Formula; Space group; Case; Functional; Result; measured
B2 YMg; Pm-3m, #221; -; r2SCAN meta-GGA; "elastic constant C44 45.42 GPa; Drude plasma energy (mean over directions) 4.189 eV; resistivity times mean free path, ρλ (mean over directions) 11.65 10⁻¹⁶ Ω m²; Poisson's ratio (Hill average) 0.243"; C44 = 39 GPa
cubic BAs; -; -; DFT (PBEsol); "elastic constant C44 148.8 GPa; Poisson's ratio (Hill average) 0.151; Vickers hardness (empirical estimate) 19.32 GPa; longitudinal speed of sound in a polycrystal 7.731 km/s; transverse speed of sound in a polycrystal 4.955 km/s; elastic Debye temperature 677.9 K"; C44 = 173 GPa (single crystal, 295 K, picosecond interferometry), Poisson's ratio = 0.22 (cubic), microindentation hardness = 19 GPa, Debye temperature = 800 K (zincblende)
trigonal InAlSb2; P3m1, #156; -; PET-OMAD-S (machine-learned potential); "elastic constant C44 19.77 GPa; Poisson's ratio (Hill average) 0.292; Vickers hardness (empirical estimate) 3.363 GPa; longitudinal speed of sound in a polycrystal 3.877 km/s; transverse speed of sound in a polycrystal 2.101 km/s; elastic Debye temperature 220.6 K"; -
KO3Cl phase II; R3m, #160; -; DFT (PBEsol); "elastic constant C44 12.93 GPa; highest zone-centre vibration of the computed cell 921.9 cm⁻¹; Poisson's ratio (Hill average) 0.236; longitudinal speed of sound in a polycrystal 3.526 km/s; transverse speed of sound in a polycrystal 2.073 km/s; elastic Debye temperature 270.3 K"; -
WGeV; I4mm; -; SevenNet-l3i5 (machine-learned potential); "elastic constant C44 59.43 GPa; Poisson's ratio (Hill average) 0.384; longitudinal speed of sound in a polycrystal 4.448 km/s; transverse speed of sound in a polycrystal 1.929 km/s; elastic Debye temperature 265.2 K"; -
xenotime-type ScAsO4; -; -; PET-OMAD-S (machine-learned potential); "elastic constant C44 80.65 GPa; Poisson's ratio (Hill average) 0.296; longitudinal speed of sound in a polycrystal 7.449 km/s; transverse speed of sound in a polycrystal 4.012 km/s; elastic Debye temperature 587.7 K"; -
trigonal BaCd2P2; P-3m1, #164; -; PET-OMAD-S (machine-learned potential); "elastic constant C44 30.95 GPa; Poisson's ratio (Hill average) 0.254; longitudinal speed of sound in a polycrystal 4.136 km/s; transverse speed of sound in a polycrystal 2.376 km/s; elastic Debye temperature 269.6 K"; -
hcp Re; P63/mmc; at 4 GPa; PET-OMAD-S (machine-learned potential); "elastic constant C44 137.6 GPa; Poisson's ratio (Hill average) 0.323; longitudinal speed of sound in a polycrystal 4.949 km/s; transverse speed of sound in a polycrystal 2.530 km/s; elastic Debye temperature 347.0 K"; "Re (P63/mmc) at ambient pressure: longitudinal speed of sound = 5.36 km/s (298 K), Debye temperature = 416 K (low temperature); Re (hcp, P63/mmc) at ambient pressure: Poisson's ratio = 0.3, transverse speed of sound = 2930 m/s; Re (hexagonal, P63/mmc) at ambient pressure: C44 = 160.6 GPa (single crystal, 298 K)"
Ni3Sc2S2; R-3m; -; MACE-MPA-0 (machine-learned potential); "elastic constant C44 47.85 GPa; Poisson's ratio (Hill average) 0.287; longitudinal speed of sound in a polycrystal 5.276 km/s; transverse speed of sound in a polycrystal 2.886 km/s; elastic Debye temperature 387.5 K"; -
hexagonal KZnP; P6_3/mmc, #194; -; PET-OMAD-S (machine-learned potential); "elastic constant C44 16.56 GPa; Poisson's ratio (Hill average) 0.216; longitudinal speed of sound in a polycrystal 4.848 km/s; transverse speed of sound in a polycrystal 2.919 km/s; elastic Debye temperature 334.5 K"; -
tetragonal CaNi2As2; I4/mmm, #139; -; PET-OMAD-S (machine-learned potential); "elastic constant C44 35.08 GPa; Poisson's ratio (Hill average) 0.328; longitudinal speed of sound in a polycrystal 4.705 km/s; transverse speed of sound in a polycrystal 2.382 km/s; elastic Debye temperature 315.0 K"; -
trigonal Nb2ZrCN2; P3m1, #156; -; PET-OMat-S (machine-learned potential); "elastic constant C44 173.0 GPa; Poisson's ratio (Hill average) 0.281; longitudinal speed of sound in a polycrystal 7.616 km/s; transverse speed of sound in a polycrystal 4.204 km/s; elastic Debye temperature 616.3 K"; -
WC-type ZrS; -; -; PET-OMAD-S (machine-learned potential); "elastic constant C44 126.6 GPa; Poisson's ratio (Hill average) 0.225; longitudinal speed of sound in a polycrystal 6.713 km/s; transverse speed of sound in a polycrystal 3.999 km/s; elastic Debye temperature 509.9 K"; -
hexagonal AuAg2In; P-6m2, #187; -; PET-OMat-S (machine-learned potential); "elastic constant C44 30.49 GPa; Poisson's ratio (Hill average) 0.403; longitudinal speed of sound in a polycrystal 2.894 km/s; transverse speed of sound in a polycrystal 1.165 km/s; elastic Debye temperature 146.1 K"; -
cubic InB3N4; P-43m, #215; -; GFN1-xTB (tight binding); "elastic constant C44 142.7 GPa; Poisson's ratio (Hill average) 0.287; Vickers hardness (empirical estimate) 18.65 GPa; longitudinal speed of sound in a polycrystal 8.970 km/s; transverse speed of sound in a polycrystal 4.901 km/s; elastic Debye temperature 806.8 K"; -
CsCl-type RuAl; -; at 12 GPa; DFT (PBEsol); "elastic constant C44 161.5 GPa; Poisson's ratio (Hill average) 0.286; longitudinal speed of sound in a polycrystal 7.310 km/s; transverse speed of sound in a polycrystal 4.005 km/s; elastic Debye temperature 572.1 K"; RuAl (Pm-3m) at ambient pressure: Poisson's ratio = 0.28 (polycrystal, experimental column of Table 8)